NbWSSe3 (P3m1, No. 156), neutral V_Nb center, pure-element reservoirs, 24-atom supercell
functional: DFT (r2SCAN)
remark: doubtful: it includes the strain energy of another functional's geometry
E_f: 4.9 eV

VTaC2(10-10) (R-3m, No. 166), film 3.5 angstroms in thickness
functional: DFT-PBEsol
calculated band-gap energy: 0.0 eV

CuAuIn2 (Cmmm, No. 65)
functional: DFT (r2SCAN)
remark: doubtful: it includes the strain energy of another functional's geometry
enthalpy of formation: -0.1 eV atom⁻¹

Sr2ZrTiO6 (Amm2, No. 38)
functional: DFT (r2SCAN)
atomic volume: 13 A^3/atom

rhombohedral elemental bismuth(11-20) (R-3m, No. 166), film 13.7 angstroms in thickness
functional: SevenNet-0 (machine-learned potential)
surface energy: 0.2 J/m^2
measured: Bi (phase not stated): mean surface energy = 0.55 J/m² (523 K)

MoFeP (Pnma, No. 62)
functional: MACE-MPA-0 (machine-learned potential)
atomic volume: 12 A^3/atom

lanthanum orthotantalate (P2/c, No. 13)
functional: MACE-MPA-0 (machine-learned potential)
atomic volume: 14 A^3/atom
measured: LaTaO4 (Cmc21): volume = 13.61 Å³/atom (diffraction)

AlInPAs (I212121)
functional: DFT-PBEsol
D_calc: 4.286 g/cm^3
mean distance to the closest neighbouring atom: 2.444 Å
a-axis length: 5.770 Å
b lattice parameter: 5.775 Å
cell length c: 11.52 Å
average distance from In to its 4 nearest neighbors: 2.587 Å

HfZr3O8 (Pmm2), neutral O vacancy (site 2 of 6), 24-atom cell
functional: DFT-PBE
calculated maximum gap around the Fermi energy: 2.554 eV
calculated HOMO-LUMO gap: 1.018 eV

Sb4SSeTe4, Zn_Sb center (site 4 of 4) in a sheet, 1 out of 8
functional: DFT-PBEsol
remark: doubtful
work function: 5.5 eV

titanium(III) oxide chloride (Pmmn, No. 59), 2D sheet, 2L
functional: r2SCAN+D3(BJ)
mean distance to the closest neighbouring atom: 2.123 Å
thickness d from the bottommost to the topmost atom: 12.59 Å
average spacing between adjacent layers: 7.573 Å

copper chromium diselenide(11-20) (R3m, No. 160), film 5.5 angstroms in thickness
functional: DFT (r2SCAN)
work function: 5.1 eV